First-principles data

r2SCAN run on Ag₄AuPd [C2/m] finished: lattice constant a = 9.063 Å, lattice parameter b = 4.114 Å, unit-cell parameter c = 5.712 Å, density = 12.07 g/cc, average nearest-neighbor distance ⟨dNN⟩ = 2.836 Å, conventional unit cell angle β = 108.2 deg
HSE06 run on LiO₃U [R3c], (112̄0) slab, 8.1 Å thick finished: theoretical bandgap energy = 3.02 eV
PBEsol run on NiTi₂Zn₅ [I4/mmm], (100) slab, 7.7 Å thick finished: workfunction = 4.10 eV
PBEsol+DMFT run on Co₃Ga₃Ge [R3̄m], neutral vacant Ge site, 28 atoms/cell finished: largest lasting magnetic moment of any d shell in the paramagnetic regime = 0.262 μB, max. instantaneous d moment = 1.375 μB
PBEsol run on Au₄GaHf [Cmmm] finished: heat of formation = -0.40 eV atom⁻¹
PBEsol run on ordered GaAlTe₂.₅Se₀.₅ [P1] finished: heat of formation = -0.38 eV atom⁻¹
r2SCAN run on O₁₂ScSr₄Ti₃ [Im3̄m], neutral antisite Sc on the Ti sublattice, 40 atoms/cell finished: density of states within about 0.4 eV of the Fermi energy = 0.441 states/eV per atom
r2SCAN run on FeRbSe₂ [C2/c] finished: lattice constant a = 7.517 Å, lattice parameter b = 12.21 Å, unit-cell parameter c = 5.712 Å [experimental value: a = 7.476, b = 12.1, c = 5.666 Å (295 K, powder X-ray diffraction, on the paper's own axes)]
PBEsol run on MgLaPdAg [R3m] finished: V/N = 22.1 A^3/atom
PBEsol run on Au₂HfPd [Pmmn], neutral vacant Au site, 32 atoms/cell finished: density of states within about 0.4 eV of the Fermi energy = 0.414 states/eV per atom
PBEsol run on ordered Zn₀.₅Cd₀.₂₅Hg₀.₂₅Se [I4̄2m] finished: theoretical bandgap energy = 0.31 eV
HSE06+D3(BJ) run on Pt₃S₃Se₇V₂ [Cm], sheet, 1 layer thick (remark: doubtful) finished: conduction band minimum below the vacuum level = 4.88 eV
r2SCAN run on Ag₂Ca [Imma], neutral antisite Ag on the Ca sublattice, 24-atom supercell, Ag-rich conditions finished: formation energy = 0.83 eV
BEEF-vdW run on Cl₆MgMn₂ [C2/m], neutral vacant Cl site (next to 3 Mn), 36 atoms/cell (remark: not the ground state) finished: net spin magnetization integrated over the cell = 39 μB, highest spin magnetic moment among all atomic sites = 4.488 μB
BEEF-vdW run on Au₂NiPdSn₄ [P2/m], substitutional Al on the Sn site (6-fold site), substituted fraction x = 1/16 finished: density of states within about 0.4 eV of the Fermi energy = 0.423 states/eV per atom
r2SCAN+rVV10 run on Ga2Si2O7 [C2/m], Zn substituting for Ga, 1 in 8 finished: theoretical maximum gap around the Fermi energy = 4.445 eV, theoretical occupied-unoccupied gap = 0.000 eV